Formula	Space group	experiment	Method	Remark	Result
InF3(10-14) deposited on BaSnF6(01-12)	-	-	r2SCAN+rVV10 with HSE06 band edges	-	barrier height for holes going from the film to the substrate 0.478 eV; barrier height for electrons going from the substrate to the film -0.835 eV
P-3m1 SnS2(0001) on Pnma CuSbS2(001)	-	-	r2SCAN+rVV10	-	W_sep 0.406 J/m2; minimum distance across the interface d_min 2.33 Å; interface dipole Δ 0.126 eV
Pnma SrHfO3(001) on P21/c LaTaO4(100)	-	-	r2SCAN+rVV10	-	W_sep 1.27 J/m2; minimum distance across the interface d_min 2.39 Å; interface dipole Δ 0.0956 eV
NaCl(110) deposited on LaRhO3(001), coincidence cell 2	-	-	r2SCAN+rVV10 with HSE06 band edges	-	barrier height for holes going from the film to the substrate -3.67 eV; barrier height for electrons going from the substrate to the film 0.872 eV
SiO2(100) (P41212) deposited on AlInP2(100) [zincblende (110)]	-	-	r2SCAN+rVV10 with HSE06 band edges	-	barrier height for holes going from the film to the substrate -3.69 eV; barrier height for electrons going from the substrate to the film 1.68 eV
Ge2ON2(110) on a TiO2(112) (I41/amd) substrate	-	-	r2SCAN+rVV10	-	W_sep 1.92 J/m2; minimum distance across the interface d_min 1.77 Å; interface dipole Δ -0.277 eV
Sr(0001) on a Ti3Al(0001) substrate	-	-	r2SCAN+rVV10	-	W_sep 1.84 J/m2; minimum distance across the interface d_min 3.06 Å; Φ(film) − Φ(substrate) -1.61 eV
KAlF4(102) deposited on BiO2(100)	-	-	r2SCAN+rVV10 with HSE06 band edges	-	barrier height for holes going from the film to the substrate -3.77 eV; barrier height for electrons going from the substrate to the film 3.62 eV
hexagonal CdS(11-20) on a MgH2(110) substrate	-	-	r2SCAN+rVV10	-	W_sep 0.480 J/m2; minimum distance across the interface d_min 1.88 Å; interface dipole Δ 0.274 eV
F-43m BeSe(100) on P63mc GaN(10-10), fit 2	-	-	r2SCAN+rVV10 with HSE06 band edges	-	barrier height for holes going from the film to the substrate 0.731 eV; barrier height for electrons going from the substrate to the film 0.867 eV
Mn2Fe3Ge	P63/mmc	-	r²SCAN	-	incompressibility 123 GPa
RbSmSe2(10-11) deposited on GaAs(110)	-	-	r2SCAN+rVV10 with HSE06 band edges	4f levels left out	barrier height for holes going from the film to the substrate -0.120 eV; barrier height for electrons going from the substrate to the film 1.09 eV
Pt(110) on a PtIn2(111) substrate	-	-	r2SCAN+rVV10	-	W_sep 3.48 J/m2; minimum distance across the interface d_min 2.60 Å; Φ(film) − Φ(substrate) 1.16 eV
MgCl2(0001) deposited on SbI3(0001)	-	-	r2SCAN+rVV10 with HSE06 band edges	-	barrier height for holes going from the film to the substrate -2.75 eV; barrier height for electrons going from the substrate to the film 2.06 eV
MnNb3N3	Pm-3m, cubic	-	r²SCAN	-	V/N 12 A^3/atom
Hf2ZrO3	P-62m	-	r²SCAN	-	G 134 GPa; Young's modulus of elasticity 334 GPa
Nb2CS2/single-layer HfSe2 contact	-	-	r2SCAN+rVV10 with HSE06 band edges	this method failed a lab check: a barrier's change between two contacts, against spectra	φ_Bn 0.904 eV; φ_Bp 0.232 eV
InSb(100) on a LiI(100) substrate	-	-	r2SCAN+rVV10	-	W_sep 0.215 J/m2; minimum distance across the interface d_min 3.04 Å; interface dipole Δ 0.513 eV
LaOCl(001) deposited on ZnAl2O4(100)	-	-	r2SCAN+rVV10 with HSE06 band edges	-	barrier height for holes going from the film to the substrate 0.637 eV; barrier height for electrons going from the substrate to the film 0.200 eV
B1 HfN(100) slab	-	HfN (Fm-3m): work function = 3.7 eV	r²SCAN	-	E_vac − E_F 2.1 eV
NaI(110) on a SnSe(100) (Pnma) substrate	-	-	r2SCAN+rVV10	-	W_sep 0.256 J/m2; minimum distance across the interface d_min 3.21 Å; interface dipole Δ 0.254 eV
FeCo(110) on a CaZrO3(001) substrate	-	-	r2SCAN+rVV10	-	minimum distance across the interface d_min 2.03 Å; interface dipole Δ 2.20 eV
ZrB2(10-11)/monoclinic ZrO2(11-1) interface	-	-	r2SCAN+rVV10 with HSE06 band edges	this method failed a lab check: a barrier's change between two metals on one substrate	φ_Bn 1.66 eV; φ_Bp 3.55 eV
Cmcm YSi(010) on P63mc Ru7B3(0001)	-	-	r2SCAN+rVV10	-	W_sep 3.30 J/m2; minimum distance across the interface d_min 2.42 Å; Φ(film) − Φ(substrate) -2.23 eV
NaCl(100) deposited on SrMnO3(100)	-	-	r2SCAN+rVV10 with HSE06 band edges	-	barrier height for holes going from the film to the substrate -0.224 eV; barrier height for electrons going from the substrate to the film 4.51 eV
Ti(0001) on a BAs(111)A substrate, coincidence cell 2	-	-	r2SCAN+rVV10	this method failed a lab check: work of separation	W_sep 4.10 J/m2
CdZnTe2(112) [zincblende (110)] deposited on AgAlSe2(101)	-	-	r2SCAN+rVV10 with HSE06 band edges	-	barrier height for holes going from the film to the substrate 0.537 eV; barrier height for electrons going from the substrate to the film -0.246 eV
Pt2Si/Ge(110) metal-semiconductor junction	-	-	r2SCAN with HSE06 band edges	-	φ_Bn 0.612 eV; φ_Bp 0.0407 eV
Be/BeTe(110) metal-semiconductor junction	-	-	r²SCAN	-	interfacial energy σ 2.00 J/m2
rock-salt ZrN	Fm-3m	volume = 11.99 Å³/atom (diffraction)	r²SCAN	-	V/N 12 A^3/atom
Ti2O(0001)/hexagonal MoTe2(0001) interface	-	-	r2SCAN+rVV10 with HSE06 band edges	this method failed a lab check: a barrier's change between two metals on one substrate	φ_Bn 0.515 eV; φ_Bp 0.694 eV
interface between V(110) and LiF(110)	-	-	r2SCAN+rVV10	this method failed a lab check: a work of adhesion's change between two substrates	W_sep 0.790 J/m2; work of adhesion (lesser of the work of separation and twice the metal surface energy) 0.791 J/m2; Young–Dupré contact angle 137 deg